Crystal	Symmetry	Case	Theory	Remark	Result	measured
Ca<sub>3</sub>PbH<sub>2</sub>	Cmcm	-	r²SCAN	-	lattice constant a 8.896 Å; lattice constant b 11.43 Å; lattice constant c 5.271 Å; density 4.083 g/cm³; mean distance to the nearest neighbour 2.423 Å; shortest distance between two atoms 2.238 Å	a = 8.937, b = 11.47, c = 5.255 Å (296 K, diffraction, on the paper's own axes)
SnGe<sub>3</sub>S<sub>2</sub>Se<sub>2</sub>(11-20) slab	R3m	slab thickness = 5.9 Å	PBEsol	-	electron affinity 4.16 eV	-
magnesium aluminum oxide spinel	-	Er<sub>Mg</sub>, on 1 of 8 sublattice sites	PBEsol+U	-	theoretical gap between filled and empty levels 0.000 eV	-
Y3ScAg2	P4/mmm	(110) surface, 10.1 Å film	PBEsol	-	surface energy 1.07 J/m2	-
K<sub>3</sub>Na<sub>2</sub>I<sub>5</sub>(010) slab	Immm	slab thickness = 6.8 Å	r²SCAN	-	surface energy 0.10 J/m2	-
InAl<sub>2</sub>As<sub>3</sub>	P1	neutral V<sub>In</sub> (site 2 of 2), periodic cell with 24 atoms	r²SCAN	-	mean outward shift of the defect site's first shell of neighbours -0.157 Å; largest shift of a host atom 0.355 Å	-
Hf<sub>2</sub>FeCu	P4/mmm	-	HSE06	-	theoretical band gap 0.00 eV	-
Cd<sub>7</sub>S<sub>5</sub>Se<sub>2</sub>	I-4m2	Br<sub>Se</sub>, on 1 of 4 sublattice sites	PBEsol	-	theoretical widest gap near the Fermi level 0.672 eV; theoretical gap between filled and empty levels 0.000 eV	-
Cs<sub>5</sub>AuBr<sub>4</sub>	I4/mmm	-	r²SCAN	-	volume 48.8 Å³/atom	-
Au<sub>2</sub>Sn<sub>3</sub>(10-11) slab	R-3c	slab thickness = 5.9 Å	r²SCAN	-	surface energy 0.42 J/m2	-
Mg<sub>4</sub>PtPdGe<sub>2</sub>(11-20) slab	P-6m2	slab thickness = 6.6 Å	optB88-vdW	-	density of states within about 0.2 eV of the Fermi level 0.420 states/eV per atom	-
Sr2UCu2S5	C2/m	-	HSE06	-	theoretical band gap 1.51 eV	-
Mg<sub>2</sub>RhGa	P6<sub>3</sub>/mmc	Al<sub>Ga</sub>, on 1 of 8 sublattice sites	r²SCAN	-	density of states within about 0.4 eV of the Fermi level 0.497 states/eV per atom	-
NaSr<sub>2</sub>Ta<sub>3</sub>O<sub>9</sub>	P-3m1	-	r²SCAN	-	density of states within about 0.4 eV of the Fermi level 0.192 states/eV per atom	-
HfPdNiAl	P-3m1	-	MACE-MPA-0 (machine-learned potential)	-	formation energy -0.72 eV/atom	-
NaCl-type gallium(II) telluride	-	Zn<sub>Ga</sub>, on 1 of 27 sublattice sites	PET-MAD-S 1.6 (machine-learned potential)	-	substitution energy -0.18 eV	-
NiAgCu<sub>3</sub>(11-20) slab	R3m	slab thickness = 3.9 Å	r²SCAN	-	work function 4.37 eV	-
BeZn<sub>2</sub>TeSe<sub>2</sub>	Cm	-	r²SCAN	-	formation energy -0.71 eV/atom	-
Pt4NiCu5	-	(100) film, about 13 Å thick (on the ordered crystal's own axes), with Ru for the outermost Cu	r²SCAN	-	magnetic moment 0.43 μB/atom	-
Sr<sub>3</sub>Au<sub>2</sub>In<sub>7</sub>	C2/m	Ga<sub>In</sub> (7-fold site), on 1 of 21 sublattice sites	r²SCAN+SOC	doubtful: it includes the strain energy of another functional's geometry	substitution energy 0.11 eV	-
HfFePtAl	F-43m	Ga<sub>Al</sub>, on 1 of 8 sublattice sites	r²SCAN+rVV10	-	density of states within about 0.4 eV of the Fermi level 0.528 states/eV per atom; spin polarisation near the Fermi level 10.61 %; net spin moment of the cell 8.133 μB; largest spin moment on one atom 1.396 μB	-
Y2AuZn	Fm-3m	-	r²SCAN	-	lattice constant a 7.153 Å	-
Pd<sub>6</sub>Ga<sub>8</sub>Al(0001) slab	R-3	slab thickness = 10.3 Å	HISS	doubtful	density of states within about 0.2 eV of the Fermi level 0.292 states/eV per atom	-
Ru6RhAl7	P4/mmm	-	r²SCAN	-	bulk modulus 220 GPa	-
Ba<sub>2</sub>ZnAl(11-20) slab	R3m	slab thickness = 6.7 Å	HSE06	-	theoretical band gap 0.00 eV	-
V3S4	P63/m	Mo substituting for V, 1 in 12	r²SCAN	-	substitution energy 0.77 eV	-
Ga<sub>2</sub>AlP<sub>3</sub>(010) slab	Cc	slab thickness = 5.8 Å	HSEsol	-	theoretical smallest direct gap 1.230 eV	-
RuIrCu<sub>2</sub>Al<sub>8</sub>	C222	Zn<sub>Al</sub> (next to 11 Al, 2 Cu, 1 Ir and 1 Ru), on 1 of 24 sublattice sites	PET-OMat-S (machine-learned potential)	-	substitution energy 0.49 eV	-
CaRuCuSi<sub>2</sub>	-	film with its surfaces parallel to the (100) planes, film thickness ~8 Å	HSE06	-	density of states within about 0.2 eV of the Fermi level 0.442 states/eV per atom	-
PdAl<sub>3</sub>	P2<sub>1</sub>/m	-	rMS-RPBEl	-	density of states within about 0.4 eV of the Fermi level 0.272 states/eV per atom	-
Na3SmBr6	R-3	(11-20) surface, 3.7 Å film	PBEsol	-	electron affinity 5.95 eV	-
GaN	P-6m2	-	rev-vdW-DF2	-	shear modulus (Hill average) 43.49 GPa; Young's modulus (Hill average) 112.1 GPa; elastic constant C11 395.2 GPa; elastic constant C12 211.6 GPa; elastic constant C13 19.90 GPa; elastic constant C33 30.18 GPa	GaN (P63mc): Young's modulus = 295 GPa (nanoindentation); GaN (wurtzite, P63mc): shear modulus = 121 GPa (single crystal, indentation)